First-principles data

DFT-HSE06 predicts that ZnLaP (Cmcm) has a volume per atom of 20.9 Å³/atom. HSEsol gives TaPd2 (I4/mmm) a theoretical E_gap of 0.00 eV. DFT-HSE06 gives KTlPb2Br6 (R3) (on the lattice of KTlSn2Br6) a theoretical minimum direct band gap of 3.335 eV. rev-vdW-DF2 gives ZnAu (P-6m2) (same cell size and shape as AuAl) (remark: doubtful) an average Fermi velocity of 9.711 10⁵ m/s. DFT-PBEsol gives SnSc4N2Se (P-6m2) a compression modulus of 125 GPa. DFT-r2SCAN predicts that Al2CuAgTe4 (I-4) (biaxially strained by +3% in the (100) plane) has a total (electronic + ionic) dielectric constant of 10.2. r2SCAN+rVV10 gives HfPdAuGa (F-43m) a near-Fermi-level density of states (DOS, window half-width ≈ 0.2 eV) of 0.377 states/eV per atom and an average Fermi velocity of 6.831 10⁵ m/s. SevenNet-l3i5 (machine-learned potential) predicts that PtRuW2 (I4/mmm) has a volume per atom of 15.4 Å³/atom. SevenNet-0 (machine-learned potential) gives Ga5P3Sb2 (R3m) (ε_[11-20] = +0.8%, uniaxial) a softest optical mode frequency at q = 0 (negative if unstable) of 27.08 1/cm. DFT-r2SCAN gives CuAl2-type NiTa2 (I4/mcm) a near-Fermi-level density of states (DOS, window half-width ≈ 0.2 eV) of 0.873 states/eV per atom, a ħω_p (directional average) of 3.972 eV, an ωp (basal plane) of 3.746 eV, a bare c-axis plasma frequency ωp,c of 4.390 eV, a mean ρ0 × λ over crystal directions of 11.04 10⁻¹⁶ Ω m² and a ρλ figure of merit for basal-plane transport of 12.39 10⁻¹⁶ Ω m². MACE-MPA-0 (machine-learned potential) gives TiSi2C3 (P3m1) a compression modulus of 180 GPa. DFT-HSE06 gives chalcopyrite CdGeP2 (I-42d) a cell parameter a of 5.762 Å, a unit-cell edge length c of 10.84 Å, a calculated density of 4.558 g/cc, a mean nearest-neighbour distance of 2.394 Å, a minimum first-shell distance around Cd of 2.567 Å and a maximum first-shell Cd–neighbour separation r_max of 2.567 Å. Experimentally, CdGeP2 (I-42d) has a = 5.741, c = 10.775 Å and a density of 4.48 g/cm³ (chalcopyrite). PET-OMAD-S (machine-learned potential) gives chalcopyrite MgSiP2 a softest optical mode frequency at q = 0 (negative if unstable) of 111.7 1/cm, a mean phonon thermal conductivity κph at a temperature of 300 K of 16.28 W/(m·K), a κph(300 K) perpendicular to the c axis of 16.73 W/(m·K), a lattice thermal conductivity κL along c at 300 K of 15.37 W/(m·K) and an isotopically pure lattice thermal conductivity κ_pure at 300 K, averaged over x, y and z of 16.57 W/(m·K). DFT-PBEsol predicts that TaTi4C5 (I4/m) has a formation energy per atom of -0.93 eV atom⁻¹. DFT-r2SCAN gives Be2CaP2 (P-3m1) (remark: without LO-TO splitting) an ω_max(Γ) of 528 1/cm. DFT-r2SCAN predicts that TiRuCoGa (F-43m) (at 4 GPa) has a softest optical mode frequency at q = 0 (negative if unstable) of 235.6 1/cm.